{"formula": "tetragonal CaTiO₃ perovskite", "case": "+2.25% axial strain in the [100] direction", "xc": "GGA-PBE", "mean atomic volume [Å3/atom]": 11.6, "experiment": "unstrained CaTiO3 (I4/mcm): volume = 11.76 Å³/atom (298 K, diffraction)"}
{"formula": "lead selenide (PbSe)", "case": "sheet, εyy = +1%, other strain components zero, y in-plane and ⊥ shortest lattice vector", "xc": "r²SCAN", "direction-averaged hole mass mh (harmonic mean) [mₑ]": 0.150, "elastic strain energy [meV atom⁻¹]": 0.646, "σ2D (uniaxial, tensile positive) [N/m]": 0.486}
{"formula": "GePb₃", "sg": "P4̄m2", "xc": "GGA-PBE", "near-Fermi-level density of states (DOS, window half-width ≈ 0.2 eV) [states/eV per atom]": 0.319, "average Fermi velocity [10⁵ m/s]": 6.034, "polycrystalline shear modulus in the Voigt-Reuss-Hill approximation [GPa]": 9.58, "Hill-averaged Young's modulus [GPa]": 26.01, "C11 [GPa]": 43.74, "C12 [GPa]": 20.76}
{"formula": "wurtzite SiC", "xc": "GGA-PBE", "remark": "doubtful: it includes the strain energy of another functional's geometry", "ΔEf [eV/atom]": -0.27, "experiment": "SiC (β, F-43m): formation enthalpy = -66.88 kJ/mol (298 K)"}
{"formula": "tantalum vanadium selenide (TaVSe₅)", "sg": "Pm", "case": "under 4 GPa pressure", "xc": "GGA-PBE", "mean atomic volume [Å3/atom]": 23.0}
{"formula": "CrTi₆C₄Si", "sg": "P6̄m2", "xc": "PET-OMat-S (machine-learned potential)", "C44 [GPa]": 95.98, "Poisson's ratio (Voigt–Reuss–Hill average)": 0.272, "polycrystalline longitudinal elastic wave velocity vl [km/s]": 8.499, "aggregate shear-wave velocity VS [km/s]": 4.757, "Debye temperature ΘD from the average sound velocity [K]": 686.9}
{"formula": "scandium yttrium nitride (Sc₇YN₈)", "sg": "C2/m", "xc": "GGA-PBE", "density ρ [g/cc]": 4.495, "mean nearest-neighbour distance [Å]": 2.239, "a [Å]": 10.70, "cell length b [Å]": 3.228, "c [Å]": 11.20, "β angle of the conventional unit cell [°]": 100.0}
{"formula": "Ga₃PAs₂", "sg": "Cm", "case": "-2% axial strain in the [010] direction", "xc": "MACE-MPA-0 (machine-learned potential)", "mean atomic volume [Å3/atom]": 22.4}
{"formula": "iron nickel sulfide (FeNiS₂)", "sg": "Fd3̄m", "xc": "LDA", "ΔEf [eV/atom]": -0.33}
{"formula": "magnesium oxide (MgO)", "case": "-3% axial strain in the [111] direction", "xc": "GGA-PBE", "a [Å]": 4.226, "density ρ [g/cc]": 3.551, "mean nearest-neighbour distance [Å]": 2.113, "minimum first-shell coordination distance d_min of Mg [Å]": 2.113, "longest Mg bond length in the first coordination shell [Å]": 2.113, "strain averaged over the two transverse directions [%]": 0.501, "experiment": "unstrained MgO (Fm-3m): density = 3.58 g/cm³ (Irtran 5); unstrained MgO (face-centred cubic, Fm-3m): a = 4.213 Å"}
{"formula": "Ruddlesden-Popper Sr2TiO4", "sg": "I4/mmm", "xc": "LAK", "remark": "doubtful", "electron effective mass [mₑ]": 0.70}
{"formula": "As₂S₃", "case": "sheet, at the lattice parameters of As₂Se₃", "xc": "HSE06@PBE", "calculated band gap Eg [eV]": 1.31}
{"formula": "tetragonal PbTiO₃", "case": "-1.2% (001) biaxial strain", "xc": "GGA-PBEsol", "a [Å]": 3.828, "c [Å]": 4.373, "density ρ [g/cc]": 7.851, "mean nearest-neighbour distance [Å]": 1.986, "minimum first-shell coordination distance d_min of Pb [Å]": 2.487, "longest Pb bond length in the first coordination shell [Å]": 2.773, "experiment": "unstrained PbTiO3 (macedonite, tetragonal perovskite, P4mm): density = 7.82 g/cm³; unstrained PbTiO3 (tetragonal, P4mm): a = 3.904, c = 4.151 Å"}
{"formula": "titanium niobium nitride (Ti₂NbN₃)", "sg": "I4/mmm", "case": "+1.5% (001) biaxial strain", "xc": "PET-OMat-S (machine-learned potential)", "elastic strain energy [meV atom⁻¹]": 8.078, "mean in-plane normal stress in the tension-positive convention [GPa]": 8.233}
{"formula": "Pt₂Pd₂GeSi₃", "sg": "Pm", "xc": "r2SCAN+rVV10", "near-Fermi-level density of states (DOS, window half-width ≈ 0.2 eV) [states/eV per atom]": 0.229}
{"formula": "calcite-type FeCO₃", "case": "+1% (112̄0) biaxial strain", "xc": "GGA-PBEsol", "mean atomic volume [Å3/atom]": 9.5, "experiment": "unstrained FeCO3 (R-3c): volume = 9.75 Å³/atom (diffraction)"}